Compound, Symmetry, Method, Remark, Result, measured
spinel zinc manganese oxide, -, hybrid DFT (HSE06), -, calculated lowest direct bandgap 3.18 eV; density 5.25 g cm⁻³, "band gap 1.7 eV (spinel, p-type), density 5.2 g/cm³ (hetaerolite)"
BaSrTiGeO6, F-43m, hybrid DFT (HSE06), -, calculated lowest direct bandgap 4.31 eV, -
Li2NiCl6, P-31m, hybrid DFT (HSE06), -, calculated lowest direct bandgap 1.50 eV, -
CsCuS, Cmcm, hybrid DFT (HSE06), -, calculated lowest direct bandgap 2.90 eV, -
Cs2AgTaS4, C2, HSEsol, -, calculated lowest direct bandgap 3.49 eV; calculated band gap in the presence of spin-orbit coupling 3.34 eV; density 4.47 g cm⁻³; formation energy with respect to competing phases 7 meV atom⁻¹, -
chalcopyrite CdSiAs2, I-42d, HSEsol, -, calculated lowest direct bandgap 1.54 eV; density 5.17 g cm⁻³; formation energy with respect to competing phases -55 meV atom⁻¹, "band gap 1.6 eV, density 5.12 g/cm³ (chalcopyrite, 298 K, X-ray)"
Ruddlesden-Popper dibarium stannate, I4/mmm, hybrid DFT (HSE06), -, calculated lowest direct bandgap 4.81 eV; density 6.64 g cm⁻³; formation energy with respect to competing phases -31 meV atom⁻¹, "Ba2SnO4 (I4/mmm): density 6.4 g/cm³ (nanostructure, experimental, nanocrystalline powder, hydrostatic in toluene)"
hexagonal BaTiS3, P63/mmc, hybrid DFT (HSE06), -, calculated lowest direct bandgap 0.14 eV, band gap 0.27 eV (lowest infrared absorption edge)
NbMoBr6, P-31m, r²SCAN+U+rVV10, -, calculated lowest direct bandgap 0.47 eV, -
Ba2OTe, P4/nmm, hybrid DFT (HSE06), -, calculated lowest direct bandgap 2.65 eV; density 5.40 g cm⁻³; formation energy with respect to competing phases -44 meV atom⁻¹, optical gap 3.0 eV (approximate value)
Cs2KBP2, R-3m, hybrid DFT (HSE06), -, calculated lowest direct bandgap 2.55 eV, -
Rb2Mo4O13, C2/m, DFT (r2SCAN), -, calculated lowest direct bandgap 2.34 eV, -
Nd3O3(BO3), Cmc21, DFT (PBE), 4f levels left out, calculated lowest direct bandgap 2.21 eV, -
tetragonal lead tin tetrafluoride, -, hybrid DFT (HSE06), -, calculated lowest direct bandgap 4.49 eV; density 6.44 g cm⁻³; formation energy with respect to competing phases 20 meV atom⁻¹, "density 6.57 g/cm³ (tetragonal, X-ray density); PbSnF4 (fluorite, Fm-3m): band gap 3.5 eV (quenched to room temperature)"
Mg2Te, I-4m2, hybrid DFT (HSE06), -, calculated lowest direct bandgap 1.25 eV, -
Rb2Sn4O7, P-3, DFT (r2SCAN), -, calculated lowest direct bandgap 2.17 eV, -
magnesium diiodide (MgI2), Pa-3, hybrid DFT (HSE06), -, calculated lowest direct bandgap 2.70 eV, -
NaBiO2, P42mc, hybrid DFT (HSE06), -, calculated lowest direct bandgap 2.57 eV, -
dolomite-type MnSn(BO3)2, -, hybrid DFT (HSE06), -, calculated lowest direct bandgap 4.07 eV, -
manganic chloride (MnCl3), C2/m, hybrid DFT (HSE06), -, calculated lowest direct bandgap 2.28 eV, -
ordered CsI0.75Cl0.25, P4/mmm, r²SCAN+rVV10, -, calculated lowest direct bandgap 4.34 eV, -
BaMnF6, R-3m, r²SCAN+U, -, calculated lowest direct bandgap 3.70 eV, -
K3WN3, Cmcm, hybrid DFT (HSE06), -, calculated lowest direct bandgap 2.58 eV, -
Al2(HPO4)(H2PO4)(PO4), P1, DFT (r2SCAN), -, calculated lowest direct bandgap 6.35 eV, -